Benchmark for CeIn3 (Pm-3m)

Band gap. Calculations give 0.00 eV with r2SCAN. Measurements give 0 eV (a metal, no gap).